Ruddlesden-Popper Sr₃Fe₂O₆, transition: Néel | r²SCAN+U fit to orders, Monte Carlo | T_N (fit to magnetic configurations) 352 K
MgGa₂SiP₄ [I4̄2m, #121] | DFT-r2SCAN | cell volume per atom 21 Å³ per atom
Ca3Hf5Zr2N10 [C2/m] | DFT-r2SCAN | cell volume per atom 12 Å³ per atom
Li₃Ti₃Ta₅Ir₈Si₈ [R3m, #160] | DFT-r2SCAN | bulk modulus B 210 GPa
CaB4O7 [Pmn21] | DFT-HSE06 | theoretical bandgap energy 8.5 eV
KCo₇AlAs₂₄ [R3, #146] | DFT-r2SCAN (remark: the magnetic order is undecided) | highest magnetic moment on any atom 0.20 Bohr magnetons | μ_0M_s 0.02 T | abs(P(E_F)) 84 % | energy by which FM order is favored over the best competing order 3 meV per magnetic atom
arsenic pentoxide [P2₁/c, #14] | DFT-HSE06 | cell volume per atom 11 Å³ per atom; vs measured: As2O5 (P212121): volume 12.07 Å³/atom (diffraction)
CoIrGe [Pnma, #62] | DFT-r2SCAN | theoretical bandgap energy 0.0 eV